We ran PET-MAD-S 1.6 (machine-learned potential) on cubic perovskite CsPbF3 and found that its average volume per atom is 22.5 Å^3/atom. In the lab, it shows a volume of 22.12 Å³/atom (diffraction).
We ran PBE on Cs4ClBr3 (Cmmm) (-0.5% biaxial strain in the (001) plane) and found that its average volume per atom is 40.6 Å^3/atom.
We ran PBE+D3(BJ) on W2Mo2Se7Te (P3m1) and found that its average volume per atom is 20.3 Å^3/atom.
When Sr2ZrHfO6 (P4/mcc) is calculated with MACE-MPA-0 (machine-learned potential), the average volume per atom is 14.2 Å^3/atom.
We ran LDA on Mg3Sb2 (P-3m1) (-3% biaxial strain in the (10-10) plane) and found that its average volume per atom is 24.1 Å^3/atom. Measurements on unstrained Mg3Sb2 (P-3m1) find a volume of 26.18 Å³/atom (diffraction).
When PbSiGe2 (P-4m2) is calculated with LDA, the average volume per atom is 24.5 Å^3/atom.
When Ti3CoSi8 (Pm-3m) is calculated with PBE, the average volume per atom is 16.6 Å^3/atom.
We ran PBE+D3(BJ) on Ta2W2Se5Te3 (P3m1) and found that its average volume per atom is 22.0 Å^3/atom.
We ran PBEsol on Hg2STe (R3m) and found that its average volume per atom is 29.9 Å^3/atom.
When W2Re (Fmmm) (+2% biaxial strain in the (001) plane) is calculated with EAM (force field), the average volume per atom is 15.2 Å^3/atom.
We ran MACE-MPA-0 (machine-learned potential) on GeSi2N4 (Imma) and found that its average volume per atom is 9.0 Å^3/atom.
When LuCoMnSi2 (I-4m2) is calculated with PBEsol, the average volume per atom is 14.2 Å^3/atom.
We ran MACE-MPA-0 (machine-learned potential) on FeBiO3 (R3c) (remark: not the ground state) and found that its average volume per atom is 13.1 Å^3/atom. As measured, it has a volume of 12.36 Å³/atom (296 K, diffraction).
When ψ-Au3In2 is calculated with SevenNet-0 (machine-learned potential), the average volume per atom is 22.3 Å^3/atom.
When Ba2TiVS6 (P-3m1) (+2.25% biaxial strain in the (0001) plane) is calculated with PBEsol, the average volume per atom is 22.2 Å^3/atom.
When CaPbS2 (R-3m) is calculated with SevenNet-0 (machine-learned potential), the average volume per atom is 25.4 Å^3/atom.